Calculated properties

Formula, Space group, Case, Theory, Work function Φ [eV], measured
Pt2CuZn(101) surface, #139, "Pt-terminated, with Cu beneath", DFT (r2SCAN), 5.13, -
MnSn2(100) surface, #140, "terminated by 0.75 Sn (out of Sn), with Sn beneath", DFT (r2SCAN), 4.17, -
PrCuIn(0001) surface, #189, "Cu2In3-terminated, with Pr3Cu beneath", DFT (r2SCAN), 4.25, -
CaSb2(001) surface, #11, "Sb-terminated, with Ca beneath", r2SCAN+rVV10, 3.15, -
La3Pd2CuIn3(0001) surface, #189, "La3Cu-terminated, with Pd2In3 beneath", DFT (r2SCAN), 2.72, -
LaCo3Ga2(10-10) surface, #191, "terminated by 2 Co, with 2 Ga beneath", DFT (r2SCAN), 4.12, -
LaTiAsO2(001) surface, #63, "terminated by a half layer of O, with LaAs beneath", DFT (r2SCAN), 4.00, -
Y3Co11B4(10-10) surface, #191, "Y3Co3-terminated, with CoB2 beneath", DFT (r2SCAN), 3.86, -
Sc3AgZn2(001) surface, #123, "Sc-terminated, with Zn beneath", DFT (r2SCAN), 3.29, -
Y4AuTe3(010) surface, #65, "Y2AuTe-terminated, with Y beneath", r2SCAN+rVV10, 3.62, -
GdCu2Sn2(001) surface, #129, "Gd-terminated, with Sn beneath", DFT (r2SCAN), 3.05, -
NdCoC2(110) surface, #9, "terminated by a half layer of Nd, with Co beneath", DFT (r2SCAN), 2.30, -
Sc2Mg2AgAu2Zn(101) surface, #115, "AgZn-terminated, with 2 Sc beneath", DFT (r2SCAN), 3.90, -
Ba6Pd2Ag(10-10) surface, #162, "Ba2Pd-terminated, with Ba2Pd beneath", DFT (r2SCAN), 2.31, -
B2 NiAl(111) surface, -, "Al-terminated, with Ni beneath", DFT (r2SCAN), 4.38, "NiAl (CsCl structure (B2), Pm-3m): work function 4.81 eV ((110) face, photoemission low-energy cutoff)"
Zr3Se, P42/n, "(100) surface, ending in Zr over Se", DFT (r2SCAN), 3.24, -
MnFeAl2, Pmmm, "(110) surface, ending in MnFeAl2 over MnFeAl2", DFT (r2SCAN), 4.42, -
BaPd2SnBi(001) surface, #11, "Pd-terminated, with 2 Bi beneath", r2SCAN+rVV10, 4.53, -
TbCu4Au, F-43m, "(100) surface, ending in half a plane of Cu over Au", DFT (r2SCAN), 4.30, -
Zn2Ni3O8(10-10) surface, #186, "terminated by 2 O, with Zn2NiO beneath", r2SCAN+U, 6.60, -
gamma2-Mn5Al8, R3m, "(02-21) surface, ending in Mn over 2 Al (out of 3 Al), Mn and 2 Al", DFT (r2SCAN), 4.19, -
LaCoC2(001) surface, #9, "terminated by a half layer of La, with C beneath", DFT (r2SCAN), 1.99, -
Y5PTe5(010) surface, #12, "Y5PTe5-terminated, with Y5PTe5 beneath", r2SCAN+rVV10, 3.50, -
Ti3Mn3SiAs2(11-21) surface, #189, "terminated by 2 As, with 2 Ti beneath", DFT (r2SCAN), 4.31, -
CuHg2GaTe4(110) surface, #82, "Te-terminated, with CuHg beneath", r2SCAN+rVV10, 4.92, -
CaLaFe2O6(100) surface, #31, "CaLaO2-terminated, with 2 O beneath", DFT (r2SCAN), 2.98, -
Ba6IrO2(110) surface, #15, "Ba-terminated, with Ir beneath", r2SCAN+rVV10, 2.40, -
β1-NiZn, P4/mmm, "(001) surface, ending in half a plane of Zn over Ni", DFT (r2SCAN), 4.24, -
La2CP(010) surface, #1, "P-terminated, with La beneath", DFT (r2SCAN), 2.96, -
Ti7NbN8(110) surface, #225, "terminated by a half layer of Ti4N4, with Ti3NbN4 beneath", DFT (r2SCAN), 3.61, -
B6O, R-3m, "(10-11) surface, ending in O over 2 B", DFT (r2SCAN), 5.40, -
PtSi3P2(014) surface, #1, "PtSi3P2-terminated, with PtSi3P2 beneath", DFT (r2SCAN), 4.90, -